{"formula": "Ba₂Te₄Zr", "sg": "I4/mmm", "case": "-1.6% biaxial strain parallel to (001)", "xc": "PBE", "remark": "doubtful", "electronic density of states near the Fermi level (within about 0.2 eV) [states/eV per atom]": 0.098}
{"formula": "MoWS4", "sg": "P-3m1", "case": "on the lattice of MoWSe4", "xc": "rev-vdW-DF2", "mean NN distance [Å]": 2.447, "average of the 3 shortest interatomic distances from the S site [Å]": 2.447}
{"formula": "NNb", "sg": "P6₃mc", "xc": "PBE", "volume [Å^3/atom]": 13.3, "lab value": "NNb (Fm-3m): volume 10.57 Å³/atom (diffraction)"}
{"formula": "As₂Cl₂FeNb", "sg": "P6̄m2", "case": "magnetic moments reversed on every other (101̄0) plane", "xc": "PBEsol", "electronic density of states near the Fermi level (within about 0.4 eV) [states/eV per atom]": 0.512, "maximum atom-resolved spin moment [μB]": 1.125}
{"formula": "C₂Ge₂Si₃Sn", "sg": "Pm", "xc": "LDA", "heat of formation [eV/atom]": 0.25}
{"formula": "Ge₂InSbSe₅", "sg": "P3m1", "xc": "HSE06", "computed VBM–CBM gap [eV]": 0.17}
{"formula": "ordered AlSb₀.₂₅As₀.₇₅", "sg": "P4̄3m", "xc": "PBE", "remark": "without LO-TO splitting", "highest optical phonon frequency at Γ [cm^-1]": 380}
{"formula": "AsLiSe₂", "sg": "Cc", "xc": "HSE06", "computed VBM–CBM gap [eV]": 0.73, "lab value": "band gap 1.11 eV (powder)"}
{"formula": "SrCa2F6", "sg": "I4/mmm", "case": "-1.5% uniaxial strain along [100]", "xc": "PBE", "computed VBM–CBM gap [eV]": 7.20}
{"formula": "CdZn3S3Se", "sg": "Cm", "case": "+1.6% biaxial strain in the (001) plane, other dimensions held", "xc": "PBE", "electron effective mass [mₑ]": 0.13}
{"formula": "AlB₂N₃", "sg": "Fmm2", "xc": "PBE", "computed minimum direct band gap [eV]": 2.391}
{"formula": "triclinic CuWO4", "sg": "P-1", "xc": "LDA", "remark": "doubtful", "net magnetic moment μ [Bohr magnetons per atom]": 0.00}
{"formula": "InMo₃Se₃", "sg": "P6₃/m", "case": "-1% biaxial strain parallel to (0001)", "xc": "PBEsol", "strain energy [meV per atom]": 1.010, "mean in-plane stress σ_∥ (positive = tensile) [GPa]": -0.597}
{"formula": "In5GaN6", "sg": "P3m1", "case": "-1.5% biaxial strain in the (0001) plane", "xc": "PBEsol", "ε_zz (z normal to the (0001) plane) [%]": 1.077}
{"formula": "LaMoSb3", "sg": "Pbcm", "xc": "SevenNet-l3i5 (machine-learned potential)", "remark": "without LO-TO splitting", "highest optical phonon frequency at Γ [cm^-1]": 200}
{"formula": "zinc-blende CHf", "xc": "PET-OMat-S (machine-learned potential)", "bulk modulus K [GPa]": 153, "lab value": "CHf (rock salt, Fm-3m): bulk modulus 243 GPa (single crystal, from measured single-crystal elastic constants)"}